* ordered Sn0.25Si0.25Ge0.5 (space group I-42d, No. 122), (110) surface, 6.3 Å slab, dangling bonds saturated with H: DFT-PBE electron affinity (EA) 3.50 eV
* 1T-HfS2 (space group P-3m1, No. 164), two-dimensional structure, 2L: PBE+D3(BJ) electron affinity (EA) 5.19 eV
* HfSiO4 (space group I41/amd), (110) surface, 4.7 Å film: HSE06@PBE electron affinity (EA) 3.47 eV
* Al2GeSiO7 (space group Cm, No. 8), (010) surface, 11.8-Å-thick slab: HSE06@PBE electron affinity (EA) 3.72 eV
* ordered Sb2Se1.5Te1.5 (space group C2/m, No. 12), two-dimensional structure, 2L: DFT-HSE06 electron affinity (EA) 4.53 eV
* BN (space group F-43m), (110) surface, 12.7 Å film: vdW-DF-cx electron affinity (EA) 4.26 eV [experimental value: BN (cubic, F-43m): electron affinity -0.3 eV]
* ThCr2Si2-type BaZn2P2, (101) surface, 7.6-Å-thick slab: revPBE electron affinity (EA) 3.70 eV
* SnSe2, sheet: DFT-PBE electron affinity (EA) 5.26 eV
* chalcopyrite MgSiN2 (space group I-42d), (110) surface, 8.2 Å film: DFT-r2SCAN electron affinity (EA) 2.57 eV
* ordered Ga0.5Al0.5BN2 (space group P3m1, No. 156), (11-20) surface, 5.8-Å-thick slab: DFT-PBE electron affinity (EA) 3.07 eV
* Ga3P2As (space group I-4m2, No. 119), (100) surface, 5.8-Å-thick slab: DFT-PBEsol electron affinity (EA) 5.02 eV
* ordered In0.75Ga0.25Se (space group Pm, No. 6), two-dimensional structure, thickness 1 layer: r²SCAN+D4 (remark: doubtful) electron affinity (EA) 4.27 eV
* Zr2Se3S (space group Cm), sheet, 2 layers: PBE+D3(BJ) electron affinity (EA) 5.29 eV
* ordered W0.5Mo0.5O3 (space group Pm, No. 6), two-dimensional structure, 2L: HSE06@PBE (remark: doubtful) electron affinity (EA) 7.73 eV
* SnGe2SeTe2 (space group P3m1, No. 156), (010) surface, 8.5-Å-thick slab: DFT-r2SCAN electron affinity (EA) 4.04 eV
* ZrSiC2 (space group P6_3mc, No. 186), (11-20) surface, 8.2-Å-thick slab: DFT-PBEsol electron affinity (EA) 2.81 eV
* ordered Mg0.8Zn0.2O (space group Immm, No. 71), (010) surface, 8.4-Å-thick slab: DFT-PBEsol electron affinity (EA) 2.20 eV
* wurtzite InN (space group P63mc), (11-20) surface, 8.8 Å film: LAK electron affinity (EA) 4.83 eV [experimental value: InN (P63mc): electron affinity 5.8 eV]
* beta-SnTe, (001) surface, 12.6-Å-thick slab: revPBE (remark: doubtful: the k-points may have missed a band edge, or a crossing of bands) electron affinity (EA) 3.37 eV [experimental value: SnTe (Fm-3m): electron affinity 4.2 eV (8e+20 carriers per cm³, from Al-Al2O3-SnTe junction, tunnelling)]
* wurtzite AlAs, (11-20) surface, 12.0-Å-thick slab: PBE0@PBE electron affinity (EA) 3.30 eV [experimental value: AlAs (zincblende, F-43m): electron affinity 3.5 eV (298 K)]
* stishovite (SiO2) (space group P42/mnm), (001) surface, 6.7 Å film: DFT-PBEsol electron affinity (EA) 4.42 eV [experimental value: SiO2 (amorphous): electron affinity 0.9 eV (300 K, approximate)]
* ordered Mg0.5Cd0.5I2 (space group C2/m, No. 12), two-dimensional structure, 2L: r²SCAN+D4 electron affinity (EA) 3.83 eV
* zinc-blende ZnSe, (110) surface, 8.0-Å-thick slab: HSE06@PBE electron affinity (EA) 3.46 eV [experimental value: electron affinity 4.12 eV ((110) face, photoemission ionisation energy minus band gap)]
* rock-salt AgCl, (001) surface, 8.4-Å-thick slab: DFT-PBE electron affinity (EA) 4.44 eV [experimental value: AgCl (Fm-3m): electron affinity 3 eV]
* double perovskite MgLa2TiO6, (010) surface, 8.5-Å-thick slab: DFT-PBE electron affinity (EA) 2.72 eV
* Cd2AsI (space group R3m, No. 160), (11-20) surface, 6.7-Å-thick slab: DFT-PBEsol electron affinity (EA) 3.88 eV
* tetradymite-type Sb2SeTe2 (space group R-3m), sheet, 2 layers: r²SCAN+D4 electron affinity (EA) 4.32 eV
* Mg6S3Te2Se (space group P31m, No. 157), (10-10) surface, 12.8-Å-thick slab: DFT-PBE electron affinity (EA) 3.40 eV
* K4ZnP2 (space group R-3m), (11-20) surface, 14.1 Å film: HSE06@PBE electron affinity (EA) 2.16 eV
* ordered MgCl1.5Br0.5 (space group P-6m2, No. 187), (11-20) surface, 10.8-Å-thick slab: DFT-PBEsol electron affinity (EA) 3.64 eV
* wurtzite GaN (space group P63mc), (10-10) surface, 5.6 Å film: HSE06@PBE electron affinity (EA) 3.63 eV [experimental value: electron affinity 4.06 eV ((10-10) face, scanning tunnelling spectroscopy in vacuum)]
* zinc-blende AlP (space group F-43m), (110) surface, 9.6 Å film: TPSS electron affinity (EA) 4.71 eV